Computed values

| Crystal | Space group | System | lab value | Functional | Remark | Result |
|---|---|---|---|---|---|---|
| SiC | P3m1, trigonal | ε_[1-100] = -1%, uniaxial | unstrained SiC (24-layer polytype, R3m): volume 10.37 Å³/atom (diffraction) | GFN1-xTB (tight binding) | - | cell volume per atom 11.5 Å³/atom |
| ordered Mg₀.₅Zn₀.₅O | P4/mmm, tetragonal | +2.4% (001) biaxial strain | Mg0.5Zn0.5O (alloy): band gap 4.5 eV (film) | GW (G₀W₀@PBE) | - | calculated electronic band gap 3.03 eV |
| Pt2Al3 | P-3m1 | at 5 GPa | - | PBEsol | - | volume change -2.794 % |
| GaBPSb | P3m1, trigonal | +1.5% (0001) biaxial strain | - | MACE-MPA-0+D3(BJ) (machine-learned potential) | - | energy relative to the unstrained structure 5.417 meV atom⁻¹; avg. in-plane stress (+ = tension) 2.906 GPa |
| half-Heusler YNiSb | - | ε_[001] = +3%, uniaxial | - | GW (G₀W₀@PBE) | - | calculated electronic band gap 0.79 eV |
| zircon-type ZrSiO₄ | - | at 20 GPa | ZrSiO4 (I41/amd) at ambient pressure: volume 10.94 Å³/atom (diffraction) | rigid-ion Morse (force field) | - | cell volume per atom 10.2 Å³/atom |
| rocksalt CaSe | Fm-3m, cubic | ε_[001] = +0.75%, uniaxial | - | PBEsol | - | ν (Hill average) 0.225; aggregate compressional wave velocity V_P 4.991 km s⁻¹; transverse acoustic velocity v_T in polycrystalline form 2.973 km s⁻¹; Debye characteristic temperature from elastic data 333.4 K |
| Ti | Fm-3m, cubic | -0.8% (111) biaxial strain | unstrained Ti (P63/mmc): volume 17.64 Å³/atom (diffraction) | r²SCAN | - | cell volume per atom 17.2 Å³/atom |
| rhombohedral perovskite KO₃Nb | - | - | KO3Nb (P4mm): volume 12.98 Å³/atom (diffraction) | PBE | - | cell volume per atom 13.4 Å³/atom |
| InPS4 | I-4 | - | - | r²SCAN | doubtful | electron band mass 0.40 m_e |
| hcp Re | P6₃/mmc, hexagonal | -2.4% (0001) biaxial strain | - | AM05 | doubtful | ⟨v_F⟩ 5.964 10⁵ m/s |
| gahnite (ZnAl₂O₄) | - | ε_[001] = +0.8%, uniaxial | - | HSE06@PBE | - | calculated lowest direct bandgap 5.931 eV |
| cristobalite-type BAsO₄ | I-4, tetragonal | +1.5% (001) biaxial strain | - | GW (G₀W₀@PBEsol) | - | calculated lowest direct bandgap 8.128 eV |
| NaCl-type BaSe | - | +2% (001) biaxial strain | unstrained BaSe (Fm-3m): band gap 3.7 eV | HSE06@PBE | - | calculated electronic band gap 2.72 eV |
| wurtzite BN | - | at 2.5 GPa | BN (cubic, F-43m) at ambient pressure: shear modulus 409 GPa (isotropic average); BN (hexagonal, P63/mmc) at ambient pressure: Young's modulus 33.78 GPa (ceramic, 298 K, hot-pressed, perpendicular to pressing) | PBEsol | - | hole effective mass (harmonic mean over directions) 0.694 m_e; Hill-averaged shear modulus G_H 393.3 GPa; Hill Young's modulus E_H 885.7 GPa; C11 964.9 GPa; C12 146.3 GPa |
| NaTl-type LiZn | - | - | - | PBEsol | - | Debye characteristic temperature from elastic data 362.7 K |